Compound & Space group & Functional & Result & experimental value \\
\hline
MgPd8 & #139 & DFT-r2SCAN & electrons per atom (filled shells, Pd 4d) 9.3; band centre from the Fermi level (filled shells, Pd 4d) -2.50 eV & - \\
Cs2Cd3ScF12 & R-3m & DFT-HSE06 & computed gap of one spin 6.67 eV & - \\
CaFe2Al10 & #63 & DFT-r2SCAN & site moments (Fe) 1.15 μB & - \\
MnGa2Cl4 & #55 & r²SCAN+U+rVV10 & electron mass (along c) 0.33 m_e; electron mass (along a) 0.79 m_e; electron mass (along b) 11 m_e & - \\
Y6PtTe5 & #12 & r²SCAN+rVV10 & absorption of a small sphere in water (400 to 700 nm) 12 μm²/μm³; absorption of a small sphere in water (700 to 1350 nm) 8.9 μm²/μm³ & - \\
Dy3NiGaSe7 & #173 & DFT-r2SCAN & bulk over shear modulus 1.85; longitudinal sound speed 3.77 km/s; transverse sound speed 2.11 km/s; mean sound speed 2.35 km/s; Debye temperature 246 K; minimum lattice thermal conductivity 0.55 W/(m K) & - \\
Ag2BiAsTe4 & #10 & r²SCAN+rVV10 & states at the Fermi level per eV per atom of its element (Ag 4d) 0.056; states at the Fermi level per eV per atom of its element (Bi 6s) 0.061; states at the Fermi level per eV per atom of its element (Bi 6p) 0.045; states at the Fermi level per eV per atom of its element (As 4s) 0.026; states at the Fermi level per eV per atom of its element (As 4p) 0.16; states at the Fermi level per eV per atom of its element (Te 5s) 0.007 & - \\
CsZnCmS3 & #63 & r²SCAN+rVV10 & quadrupole coupling size (Zn) 14.8 MHz; highest NQR line (Zn) 4.43 MHz & - \\
K2PtC2 & #164 & DFT-r2SCAN & electron mass (in the ab plane) 0.77 m_e; electron mass (along c) 0.13 m_e & - \\
Cs2Tl2Te2Se & #12 & r²SCAN+rVV10 & interband ε2 (0.5 eV) 9.0; interband ε2 (0.75 eV) 8.3; interband ε2 (1 eV) 9.1; interband ε2 (1.25 eV) 15; interband ε2 (1.5 eV) 9.4; interband ε2 (2 eV) 3.9 & - \\
Ni4Pd15Pt & P4/mmm & DFT-r2SCAN & magnetisation 0.39 T; spin polarisation at Fermi level -74 % & - \\
C5H6F6O2 & #1 & DFT-HSE06 & computed least direct gap 7.66 eV; computed band gap with spin-orbit coupling 7.66 eV & - \\
C15H12S8 & #14 & r²SCAN+rVV10 & hole mass (along c) 1.2 m_e; hole mass (along b) 2.5 m_e & - \\
Hf2NbVGe2 & #71 & DFT-r2SCAN & colour CIELAB (L*) 78; colour CIELAB (a*) 0.00; colour CIELAB (b*) 4; colour CIELAB (C*) 4 & - \\
RbMg2TlBi2 & #99 & r²SCAN+rVV10 & band centre from the valence band top (filled shells, Bi 6s) -10.30 eV; electrons per atom (filled shells, Bi 6p) 4.5; band centre from the valence band top (filled shells, Bi 6p) -1.69 eV & - \\
La2Ir4InGe3 & P-4m2 & DFT-r2SCAN & colour CIELAB (L*) 76; colour CIELAB (a*) -3; colour CIELAB (b*) 5; colour CIELAB (C*) 6 & - \\
Sr2MgRhO5 & #36 & DFT-r2SCAN & site moments (Rh) 0.50 μB & - \\
Rb3ClF2 & #71 & r²SCAN+rVV10 & mean Bader basin volume (Rb) 27.1 Å³; mean Bader basin volume (Cl) 38.7 Å³; mean Bader basin volume (F) 18.9 Å³ & - \\
Cs2RbCr2Cl7 & I4/mmm & DFT-HSE06 & sizes of the largest moments within atomic spheres (Cr) 3.50 μB & - \\
Na2YOsO6 & #14 & DFT-r2SCAN & states at the Fermi level per eV per atom of its element (Y 4d) 0.22; states at the Fermi level per eV per atom of its element (Os 5d) 1.50; states at the Fermi level per eV per atom of its element (O 2p) 0.23 & - \\
Mn2MoO6 & #136 & r²SCAN+U & site moments (Mn) 3.20 μB; site moments (Mo) 0.62 μB & - \\
Hf11Ga10 & #139 & DFT-r2SCAN & interband ε2 (0.5 eV) 50; interband ε2 (0.75 eV) 43; interband ε2 (1 eV) 37; interband ε2 (1.25 eV) 34; interband ε2 (1.5 eV) 30; interband ε2 (2 eV) 23 & - \\
Ba2BiInSe5 & #36 & r²SCAN+rVV10 & shear modulus 20.9 GPa; Young's modulus 53.6 GPa; Poisson ratio 0.28; density 6.04 g/cm³; hydrostatic bulk modulus 40.1 GPa; universal anisotropy index 0.64 & density 6.049 g/cm³ (single crystal, 293 K, X-ray density, single-crystal X-ray diffraction) \\
Ca3FeCl8 & #21 & r²SCAN+U+rVV10 shifted to the HSE06 gap & refractive index at 589 nm (along a) 1.70; refractive index at 589 nm (along b) 1.72; refractive index at 589 nm (along c) 1.72 & - \\
CaAg4Ga2 & #166 & DFT-r2SCAN & electrons per atom (filled shells, Ag 4d) 9.8; band centre from the Fermi level (filled shells, Ag 4d) -5.08 eV; electrons per atom (filled shells, Ga 4s) 1.5; band centre from the Fermi level (filled shells, Ga 4s) -6.37 eV; electrons per atom (filled shells, Ga 4p) 2.8; band centre from the Fermi level (filled shells, Ga 4p) -2.51 eV & - \\
Sr4AlNbO8 & P21/c & r²SCAN+SOC & valence spin splitting 0.00 meV; valence spin splitting coefficient α 0.00 eV Å; conduction spin splitting 0.00 meV; conduction spin splitting coefficient α 0.00 eV Å & - \\
Y2CrNiSi2C & #8 & DFT-r2SCAN & energy of formation -0.6 eV per atom & - \\
Cs2KNp3O12 & #166 & DFT-r2SCAN & distance to the next valence band 0.23 eV & - \\
Rb2LuSi4O10F & #11 & DFT-r2SCAN & volume 15 Å³ per atom & volume 15.16 Å³/atom (298 K, diffraction) \\
Ag2Zn5Al & #55 & DFT-r2SCAN & reflectance (450 nm) 78 %; reflectance (550 nm) 85 %; reflectance (633 nm) 86 %; reflectance (650 nm) 86 % & - \\
LaPaSe4 & #123 & r²SCAN+rVV10 & electrons per atom (filled shells, Se 4p) 4.4; band centre from the valence band top (filled shells, Se 4p) -2.83 eV & - \\
Fr2TlInF6 & #225 & DFT-r2SCAN & field gradient Vzz (Fr) 0.00 ×10²¹ V/m²; field gradient Vzz (Tl) 0.00 ×10²¹ V/m²; field gradient Vzz (In) 0.00 ×10²¹ V/m²; field gradient Vzz (F) 7.46 ×10²¹ V/m²; field gradient's asymmetry (F) 0.00 & - \\